First-principles data

## Ni3Ti-type TiPd$_3$
MS2 results
ΔH$_f$: -0.68 eV/atom
experimental value: formation enthalpy = -0.674 eV per atom

## alpha-FeP4 (P21/c)
LAK results
cell length a: 4.672 Å
unit-cell parameter b: 13.772 Å
unit-cell edge length c: 7.079 Å
β angle: 101.51 °